Calculated properties

Formula & Space group & Case & Theory & Remark & Result & measured \\
\hline
L21 ZrRu₂Sn & - & - & hybrid DFT (HSE06) & doubtful & theoretical energy gap 0.52 eV & - \\
MgZnCdSeTe₂ & C2 & - & DFT (r2SCAN) & - & mean Zn–neighbor distance (4 nearest neighbors) 2.609 Å; mean Cd–neighbor distance (4 nearest neighbors) 2.790 Å & - \\
Sc₃NiCu₂ & Cmmm & (001)-plane biaxial strain: +3%, cell clamped out of plane & vdW-DF3-opt2 & - & N(E) within ~0.2 eV of E_F 0.750 states/eV per atom & - \\
CaY3Pt4Zn2 & C2 & on the lattice of CaY3Pt4Cd2 & PET-OMAD-S (machine-learned potential) & without LO-TO splitting & highest optical phonon frequency at Γ 226 cm-1 & - \\
Bi3SbO2S4 & Cm & - & r2SCAN+D3(BJ)-ATM & - & m_h* (harmonic average over directions) 0.629 mₑ & - \\
La2YO3 & C2/m & - & hybrid DFT (HSE06) & - & N(E) within ~0.4 eV of E_F 0.350 states/eV per atom & - \\
Cu₃NiAl₈ & Pm3̄m & - & r2SCAN+rVV10 & - & formation enthalpy -0.27 eV per atom & - \\
AlB2-type TaB₂ & P6/mmm & ε_biax = +1.2% in the (101̄0) plane & DFT-PBEsol & - & average volume per atom 9.2 Å³ per atom & unstrained TaB2 (P6/mmm): volume = 8.93 Å³/atom (diffraction) \\
Ba2GaAl & R3m & - & PET-OMat-S (machine-learned potential) & - & lowest zone-center optical phonon frequency (negative if imaginary) 48.41 cm-1 & - \\
CsKMg₂Sb₂ & P4mm & - & DFT (r2SCAN) & - & mass density 3.658 g cm⁻³; mean nearest-neighbour (NN) spacing 3.194 Å; length of lattice vector a 4.876 Å; lattice constant c 8.861 Å; ⟨d⟩ from the Sb site to its 4 NNs 2.929 Å & - \\
LuF₃ & P3̄m1 & - & DFT (r2SCAN) & - & average high-frequency dielectric constant 2.341; n_∞ (orientational average) 1.530; optical anisotropy Δn (n_e − n_o) -0.001 & LuF3 (Pnma): electronic permittivity = 2.367 (along b, 295 K, polarized infrared reflectance), refractive index = 1.525 (at 589 nm, only one index listed) \\
CsRbAg₂Se₂ & P4mm & - & PET-MAD-S 1.6 (machine-learned potential) & - & formation enthalpy -0.78 eV per atom & - \\
TaVNbRu & Imma & - & r2SCAN+SOC & - & formation enthalpy -0.24 eV per atom & - \\
Ti4Cr4C3N & I4mm & - & MACE-MPA-0 (machine-learned potential) & - & G_H 150.3 GPa; isotropic Young's modulus in the Voigt–Reuss–Hill (VRH) scheme 376.1 GPa; maximum phonon frequency at Γ (simulation cell) 606.9 cm-1; enthalpy of mixing ΔH_mix from the P4/nmm end members TiCrN and TiCrC 14.03 meV/atom; ν (Hill average) 0.251; aggregate compressional wave velocity V_P 8.863 km/s & - \\
Mg3ZnCd & Imm2 & at 2 GPa & hybrid DFT (HSE06) & - & N(E) within ~0.2 eV of E_F 0.254 states/eV per atom & - \\
TiSiO₄ & Pnc2 & - & DFT (r2SCAN) & - & length of lattice vector a 4.716 Å; unit cell dimension b 4.366 Å; lattice constant c 5.169 Å; mass density 4.367 g cm⁻³; mean nearest-neighbour (NN) spacing 1.774 Å & - \\